Calculated properties

HfTi2Mo3C6 (P63/mcm), (11-22) surface by r2SCAN meta-GGA => work function 4.58 eV
orthorhombic BeGeN2 (Pmc21, orthorhombic) by HSE06 hybrid DFT => net magnetic moment μ 0.00 μ_B/atom
Heusler AlNi2Sc by r2SCAN meta-GGA => net magnetic moment μ 0.00 μ_B/atom
orthorhombic TcP (102) (Pnma, orthorhombic) by r2SCAN meta-GGA => surface energy per unit area 1.85 J/m2
Sc6Hf2WC8 (P-31m), interstitial He by r2SCAN meta-GGA (remark: in a cell of 17 atoms) => Eb of one added He atom -0.51 eV, volume occupied by a single inserted He atom 1.0 Å³
triclinic EuMg3B8F32 (P-1, triclinic) by r2SCAN+rVV10 => calculated electronic band gap 1.94 eV
Mg2HgZn2S5 (C2) by r2SCAN+rVV10 => theoretical density 4.15 g/cc, E_compound − E_competing phases 40 meV/atom, cohesive energy (E_coh) 3.38 eV/atom
Hf2ZrN4 (Cmcm), (001) surface by r2SCAN meta-GGA => surface energy per unit area 1.57 J/m2
rhombohedral CrLiTe2 (R-3m, rhombohedral) by r2SCAN+rVV10 => incompressibility 42 GPa
monoclinic Ga2AgLiO4 (Pc, monoclinic) by HSE06 hybrid DFT => calculated electronic band gap 2.59 eV
Ni2Fe3RhO8 (C2/m) by r2SCAN+U => cell volume per atom 10.5 A^3/atom
tetragonal BiRu4Zr3 (P4/mmm, tetragonal) by r2SCAN+rVV10 => cell volume per atom 17.7 A^3/atom
tetragonal GaMg2NaTe4 (I-42m, tetragonal) by r2SCAN+rVV10 => shear elastic modulus 10 GPa, elastic modulus (E) 26 GPa
chalcopyrite silver aluminium telluride by r2SCAN+rVV10 => cell volume per atom 30.2 A^3/atom [experiment: volume 29.31 Å³/atom (diffraction)]
triclinic W6OsTiBa16O40 (P1, triclinic) by r2SCAN meta-GGA => incompressibility 77 GPa
orthorhombic NbCrCoNiO6 (Pna21, orthorhombic) by HSE06 hybrid DFT => calculated direct band gap 3.25 eV, calculated Eg^SOC 3.22 eV
trigonal Ti24CsN27 (P-31m, trigonal) by r2SCAN meta-GGA => theoretical density 4.79 g/cc, E_compound − E_competing phases 35 meV/atom, cohesive energy (E_coh) 6.46 eV/atom, DOS at EF 0.25 per eV per atom
monoclinic arsenenic acid (HAsO3) (C2/c, monoclinic) by r2SCAN+D4 => incompressibility 76 GPa
ThGeO4 (I41/a) by HSE06 hybrid DFT => calculated direct band gap 6.08 eV
tetragonal ordered Hf0.5Zr0.5IrSb (201) (P-4m2, tetragonal) by r2SCAN meta-GGA (remark: may be polar) => surface energy per unit area 1.91 J/m2
Na2Si7As6 (C2/m) by r2SCAN+rVV10 => cell volume per atom 23.1 A^3/atom
rhombohedral Co3Si5 (R-3m, rhombohedral) by r2SCAN meta-GGA => shear elastic modulus 106 GPa, elastic modulus (E) 272 GPa
ZrGa2Al (P4/mmm), (212) surface by r2SCAN meta-GGA => surface energy per unit area 1.04 J/m2
hexagonal aluminium phosphide (AlP) (P63cm, hexagonal) by r2SCAN meta-GGA => enthalpy of formation -0.51 eV/atom [experiment: AlP (cubic, F-43m): formation enthalpy -164.4 kJ/mol (298 K)]
hexagonal CrTi8B18 (P6/mmm, hexagonal) by r2SCAN meta-GGA => incompressibility 254 GPa
ilmenite sodium metaantimonate (R-3, rhombohedral) by derived from the study of a defect (r2SCAN, against HSE06's band edges), and from the study of self-trapping (r2SCAN, with the carrier's self-interaction removed) => ΔE for replacing h⁺ with H⁺ -1.38 eV
rhombohedral Mg4KP3 (R-3m, rhombohedral) by r2SCAN meta-GGA => enthalpy of formation -0.79 eV/atom
LaInSe2 (R-3m) by HSE06 hybrid DFT => calculated electronic band gap 1.43 eV
NaCu3Ti4O12 (P-1) by r2SCAN meta-GGA => shear elastic modulus 54 GPa, elastic modulus (E) 139 GPa
triclinic Nb2CuNa3Sb2O12 (P-1, triclinic) by r2SCAN meta-GGA => enthalpy of formation -2.10 eV/atom
monoclinic CuY2LiSe4 (001) (P21/c, monoclinic) by r2SCAN meta-GGA => surface energy per unit area 0.52 J/m2
hollandite titania (I4/m, tetragonal) by r2SCAN meta-GGA => incompressibility 110 GPa [experiment: TiO2 (P42/mnm): bulk modulus 213 GPa (Hill average of measured elastic constants)]